Computed values

At the GGA-PBEsol level, Fe7PtPd6 (P4/mmm) (+1.5% biaxial strain in the (001) plane) shows a net spin moment of 1.65 μB per atom.
At the DFT-LDA level, Mn5CuSe6 (R-3) (remark: not the ground state) shows a net spin moment of 1.61 μB per atom.
According to GGA-PBE, MnHgSe2 (Cm) (+2% uniaxial strain along [001]) has a net spin moment of 0.00 μB per atom.
At the GGA-PBE level, mawbyite (H2PbFe2As2O10) (-2% biaxial strain in the (100) plane) shows a net spin moment of 0.53 μB per atom.
At the LAK level, HfNb2TiO8 (Cmm2) (+3% biaxial strain in the (010) plane) shows a net spin moment of 0.17 μB per atom.
At the GGA-PBEsol level, SrRuO3 (I4/mcm) (+2.4% uniaxial strain along [100], other dimensions held) shows a net spin moment of 0.32 μB per atom. As measured, unstrained SrRuO3 (orthorhombic distorted perovskite (GdFeO3 type), Pnma) has a saturation moment per atom of 0.28 μB (high-field magnetization).
According to PBE+U, Li3GdBr6 (C2/c) has a net spin moment of 0.70 μB per atom.
At the GGA-PBE level, Pb2ZrRuO6 (P4/mmm) shows a net spin moment of 0.21 μB per atom.
According to DFT-LDA, Fe6PtCo (P4/mmm) (+3% biaxial strain in the (110) plane) has a net spin moment of 2.19 μB per atom.
According to GGA-PBE, MnZnHf2O6 (R3) has a net spin moment of 0.50 μB per atom.
According to r2SCAN meta-GGA, Mn2P (P-62m) (spins ferromagnetic) has a net spin moment of 1.70 μB per atom.
According to r2SCAN meta-GGA, Mn5Ni3O12 (Im-3) has a net spin moment of 0.05 μB per atom.